Computed values

Calculations on tin substituting for indium in CInZr2 (R-3m, #166) (on 1 of 7 sublattice sites) with LDA (remark: doubtful: it includes the strain energy of another functional's geometry) yield a substitutional energy of -0.48 eV.
With r²SCAN, we obtain for a neutral vacant rhodium site in a sheet of Nb2RhS6 (vs. pure elements, 45 atoms/cell) a formation energy E_f of 3.17 eV.
With PBEsol, we obtain for a neutral Sn vacancy (7-fold site) in Rh3Sn7 (Im-3m) (40-atom cell) a DOS near EF (about ±0.4 eV) of 0.373 states/eV per atom.
With r²SCAN, we obtain for a BaPPd(100) slab (I41md, #109) (d_slab = 8.7 Å) a DOS near EF (about ±0.2 eV) of 0.689 states/eV per atom.
With optB88-vdW, we obtain for iodine substituting for selenium (site 1 of 3) in Pt5S5Se3Te2 (P3m1, #156) (on 1 of 9 sublattice sites) a substitutional energy of 0.39 eV.
Calculations on an AuTa8(110) slab (I4/mmm, #139) (d_slab = 13.6 Å) with r²SCAN yield a surface formation energy of 3.00 J/m².
With HSE06, we obtain for a fergusonite yttrium tantalate(110) slab (C2/c, #15) (d_slab = 4.7 Å) a computed energy band gap of 5.80 eV. In experiments on bulk YTaO4 (C2/c), the band gap is 5.0 eV (transmittance).
With rev-vdW-DF2, we obtain for neutral antisite hafnium on the antimony sublattice in CHf2Sb (P63/mmc, #194) (calculated in a cell of 32 atoms) a DOS near EF (about ±0.4 eV) of 0.534 states/eV per atom.
With MACE-MPA-0 (machine-learned potential), we obtain for a chromium tetraboride(001) slab (Pnnm, #58) (d_slab = 8.5 Å) a surface formation energy of 2.77 J/m².
With HSE06, we obtain for MoNb2O10W (P-4m2, #115) a DOS near EF (about ±0.4 eV) of 0.220 states/eV per atom.
Calculations on CaPd12 (P6/mmm) with HSE06 yield an elastic constant C33 of 160.8 GPa, an elastic constant C44 of 29.62 GPa and a ν_VRH of 0.395.
Calculations on YScAgCu (P4mm) with HSE06 yield a DOS near EF (about ±0.2 eV) of 0.524 states/eV per atom and a Fermi-surface average of vF of 5.004 10⁵ m/s.
Calculations on a film with its surfaces parallel to the (10-11) planes of AlP3 (thickness ≈ 10 Å) with BEEF-vdW yield a computed minimum direct band gap of 1.076 eV.
With HSE06, we obtain for a neutral vacant calcium site (9-fold site) in Ca5Cu2In (Fmmm, #69) (vs. pure elements, 32 atoms/cell) (remark: doubtful: it includes the strain energy of another functional's geometry) a formation energy E_f of 1.65 eV.
With HSE06@PBE, we obtain for a CuPt-ordered AsIn2P(11-20) slab (d_slab = 4.2 Å) a computed energy band gap of 2.29 eV.
With EAM (force field), we obtain for Al2Co3Mo3 (R32, #155) a volume per atom of 14.8 Å³/atom.
Calculations on AgBSe2 (P-1, #2) with rVV10 yield a CBM effective mass of 0.23 mₑ.
Calculations on an Al4As3GaP2(11-20) slab (R3m, #160) (d_slab = 7.9 Å) with LDA yield an IP of 5.61 eV.
With WC, we obtain for HfV (Pm-3m, #221) a DOS near EF (about ±0.4 eV) of 1.575 states/eV per atom, an electron spin polarization in an energy window around EF of -12.53 %, a maximum spin magnetic moment on a single atom of 1.408 Bohr magnetons and a ΔE_mix vs. Im-3m V and Im-3m Hf of 105.2 meV/atom.
Calculations on a beta-nickel pyrophosphate(110) slab (d_slab = 5.0 Å) with PBEsol+SOC (remark: not the ground state) yield a maximum spin magnetic moment on a single atom of 1.583 Bohr magnetons and a magnitude of the largest atomic orbital magnetic moment of 0.180 Bohr magnetons.
Calculations on a LaPd2Zr(110) slab (P4/mmm, #123) (d_slab = 4.7 Å) with PBEsol yield a DOS near EF (about ±0.2 eV) of 1.238 states/eV per atom.
Calculations on a GdMg3(110) slab (Fm-3m, #225) (d_slab = 7.7 Å) with TASK (remark: not the ground state) yield a net magnetization of 2.12 μB/atom.
Calculations on Br2ClRbTl2 (Cm, #8) with PBEsol yield a volume per atom of 35.3 Å³/atom.
Calculations on the (110) surface of HfPd2Cu (P4/mmm) (7.1 Å film) with HSE06 yield a DOS near EF (about ±0.2 eV) of 0.295 states/eV per atom.